Simulation summary

Q: What does r²SCAN give for Ni2AgCuIn2 intermetallic [P3m1, trigonal] (-1% biaxial strain in the (11-20) plane)?
A: The volume is 14.9 Å³/atom.

Task: estimate the r²SCAN result for BaCaPd intermetallic [P21/m, monoclinic].
Answer: volume 37.7 Å³/atom

Task: estimate the HSE result for Cs3RbAs4H4 [P1, triclinic] (at 2 GPa).
Answer: volume 25.2 Å³/atom

Task: estimate the r²SCAN result for the calcium oxide CaO2 [C2/c, monoclinic] (-1.5% biaxial strain in the (001) plane).
Answer: volume 12.2 Å³/atom

Task: estimate the r²SCAN result for MgTaNi2 intermetallic [Fm-3m, cubic].
Answer: volume 13.8 Å³/atom

Q: What does GFN1-xTB (tight binding) give for Ag2ZnI4 [I-4]?
A: The volume is 35.9 Å³/atom.

Q: What does rVV10 give for W2Nb2Te5Se3 [Pm, monoclinic]?
A: The volume is 25.5 Å³/atom.

Q: What does HISS give for CrCoPt2 intermetallic [P4/mmm, tetragonal] (remark: doubtful: the cell isn't fully relaxed)?
A: The volume is 14.4 Å³/atom.
Measurements on it find a volume of 13.66 Å³/atom (diffraction).

Task: estimate the AM05 result for SrBeSbH [P3m1, trigonal].
Answer: volume 18.6 Å³/atom

Task: estimate the GGA-PBEsol result for In3Al2P2Sb3 [R3m, rhombohedral] (-1.5% biaxial strain in the (0001) plane).
Answer: volume 28.0 Å³/atom

Task: estimate the DFT-LDA result for the calcium hafnium nitride CaHfN2 [R-3m, rhombohedral].
Answer: volume 15.3 Å³/atom

Task: estimate the r²SCAN result for the chromium nickel platinum nitride Cr5NiPt2N2 [I4/mmm, tetragonal].
Answer: volume 11.9 Å³/atom

Q: What does mBEEF give for the platinum indium gallium germanide Pt4InGa3Ge4 [P-43m, cubic]?
A: The volume is 17.7 Å³/atom.

Q: What does PET-MAD-S 1.6 (machine-learned potential) give for BaCaSn intermetallic [Pnma, orthorhombic]?
A: The volume is 38.0 Å³/atom.

Task: estimate the MS2 result for zinc-blende BeO (+2% biaxial strain in the (110) plane).
Answer: volume 7.0 Å³/atom
In the lab, unstrained BeO (P63mc) shows a volume of 6.90 Å³/atom (diffraction).

Task: estimate the HSE result for SnPbGe2 [Pmc21].
Answer: volume 30.2 Å³/atom

Q: What does PET-OMat-S (machine-learned potential) give for BaAlSn [P-6m2]?
A: The volume is 32.8 Å³/atom.

Task: estimate the r2SCAN+SOC result for the titanium vanadium germanide Ti2VGe6 [C222, orthorhombic].
Answer: volume 15.3 Å³/atom

Q: What does r²SCAN give for Rb4AuCl3 [Pm-3m]?
A: The volume is 37.6 Å³/atom.

Q: What does PET-OMAD-S (machine-learned potential) give for Ta2AlC MAX phase [P63/mmc]?
A: The volume is 14.1 Å³/atom.

Q: What does DFT-LDA give for AlB2N3 [P3m1, trigonal] (+2% biaxial strain in the (11-20) plane)?
A: The volume is 7.4 Å³/atom.

Task: estimate the HSE06+D3(BJ) result for Ti2PtS4Se2 [C2/m, monoclinic].
Answer: volume 18.9 Å³/atom

Task: estimate the PET-OMAD-S+D3(BJ) (machine-learned potential) result for As2Sb2S3Se3 [R3m, rhombohedral].
Answer: volume 21.6 Å³/atom

Q: What does r2SCANh give for phenacite-type Ge3N4 (at 10 GPa)?
A: The volume is 11.7 Å³/atom.

Q: What does MACE-MPA-0 (machine-learned potential) give for the indium sulfide InS [I4/mmm, tetragonal]?
A: The volume is 29.3 Å³/atom.
As measured, InS (Pnnm) has a volume of 23.29 Å³/atom (diffraction).

Q: What does GGA-PBEsol give for CaSc2Te3 [P-3m1]?
A: The volume is 26.4 Å³/atom.

Q: What does MACE-MPA-0 (machine-learned potential) give for Ga5AlN6 [Cmmm] (+1% biaxial strain in the (001) plane)?
A: The volume is 9.6 Å³/atom.

Q: What does r2SCAN+rVV10 give for NbVMo2 intermetallic [Fm-3m, cubic]?
A: The volume is 15.5 Å³/atom.

Q: What does WC give for HfZrMo3Cr intermetallic [R3m, rhombohedral]?
A: The volume is 17.0 Å³/atom.

Q: What does GGA-PBEsol give for Rb3TaSeTe3 [R3m, rhombohedral]?
A: The volume is 40.1 Å³/atom.

Q: What does GGA-PBEsol give for TaNb2Rh3 intermetallic [P4/mmm, tetragonal]?
A: The volume is 15.3 Å³/atom.

Q: What does r²SCAN give for the cobalt manganese nickel boride Co4Mn3NiB4 [Amm2, orthorhombic] (remark: doubtful)?
A: The volume is 9.0 Å³/atom.